First-principles data

| Compound | Space group | Case | Theory | Remark | Result | experimental value |
|---|---|---|---|---|---|---|
| CoGa2S4 | I-4 | - | PBEsol+DMFT | - | maximum dynamically screened moment of a d shell in the paramagnetic state 2.777 μB; max. d-shell μ_inst 2.828 μB | - |
| La1 Mg1 Pd2 | P4/mmm, tetragonal | - | r2SCAN+SOC | - | atomic volume 20 Å3/atom | - |
| Pb7 S3 Se4 | R3m, rhombohedral | - | optPBE-vdW | doubtful | electron band mass 0.13 m₀ | - |
| Ge1 Mn2 Pt1 | P4/mmm, tetragonal | -2.4% uniaxial strain parallel to [100] | HSE12 | - | near-Fermi-level density of states (DOS, window half-width ≈ 0.2 eV) 0.282 states/eV per atom; DOS spin polarization near E_F -4.05 %; highest spin magnetic moment among all atomic sites 4.403 μB; total energy per atom referenced to zero strain 3.018 meV per atom; axial stress under uniaxial loading (tensile positive) -2.368 GPa | - |
| Be1 Te1 | P4₂/mnm, tetragonal | +1% uniaxial strain parallel to [110] | DFT (r2SCAN) | - | strain averaged over the two transverse directions -0.297 % | - |
| In2 Mg1 Se4 | I4̄2m, tetragonal | (110) biaxial strain, ε = +1.6% | TASK | - | theoretical band gap 2.3 eV | - |
| Ni1 Pt1 | R3̄m, rhombohedral | (101̄0) biaxial strain, ε = +1.5% | CHGNet 0.3.0 (machine-learned potential) | - | lowest Γ-point phonon frequency excluding acoustic modes (imaginary reported as negative) 42.39 cm-1 | - |
| Bi1 In1 Na2 Te4 | P2/m, monoclinic | - | DFT (r2SCAN) | - | atomic volume 32 Å3/atom | - |
| Si1 Te1 Zr1 | P4/nmm, tetragonal | - | r2SCAN+rVV10 | - | atomic volume 22 Å3/atom | volume = 21.66 Å³/atom (295 K, diffraction) |
| Au1 Ga1 Mg2 Se4 | I4̄2m, tetragonal | at 4 gigapascals | MN15 | - | atomic volume 24 Å3/atom | - |
| Cu1 Ni1 | R3̄m, rhombohedral | - | DFT (LDA) | doubtful: it includes the strain energy of another functional's geometry | formation enthalpy 0.0 eV per atom | - |
| As1 Ca2 Li2 P1 | P4̄m2, tetragonal | - | DFT (r2SCAN) | - | maximum phonon frequency at Γ (simulation cell) 349.9 cm-1 | - |